Calculated properties

Within HSEsol, PbSiO₃ in Pm-3m, cubic is found to have a computed band gap of 3.1 eV. perovskite-type NbRbO₃ in Amm2, orthorhombic (-1.5% biaxial strain in the (001) plane) was studied in GW (G0W0@PBE), where its computed band gap equals 3.5 eV. TaAlO₄ in Cmmm, orthorhombic (at 9 GPa) was studied in hybrid DFT (HSE06), where its computed band gap equals 3.4 eV. Within DFT (PBEsol), TiZr₂HfO₈ in C222, orthorhombic (-1.6% uniaxial strain along [001]) is found to have a computed band gap of 3.1 eV. ScAuTe₂ in R3m, rhombohedral was studied in DFT (PBE), where its computed band gap equals 0.0 eV. SnPbO₃ in Amm2, orthorhombic (-3% uniaxial strain along [001]) was studied in HSE03, where its computed band gap equals 2.3 eV. When unstrained SnPbO3 (Fd-3m) is measured, the band gap is 2.8 eV (powder, UV-vis diffuse reflectance). Within DFT (PBEsol), BiMgInH₆ in P3m1, trigonal (remark: doubtful: the gap is so narrow that the bands may be crossed or inverted) is found to have a computed band gap of 0.0 eV. Within GLLB-SC, HfSiO₄ in P-42₁m, tetragonal is found to have a computed band gap of 6.1 eV. As measured, HfSiO4 (amorphous) has a band gap of 6.0 eV. Re₂CuNaO₈ in I-4, tetragonal was studied in AM05, where its computed band gap equals 2.0 eV. Within non-SCC DFTB+LJ (tight binding), a sheet of MoS2 is found to have a computed band gap of 1.3 eV. Ga₂InAlO₆ in P-3m1, trigonal (+0.5% biaxial strain in the (0001) plane) was studied in DFT (PBE), where its computed band gap equals 2.2 eV. Pt₂CsS₃ in R-3m, rhombohedral was studied in DFT (r2SCAN), where its computed band gap equals 1.5 eV.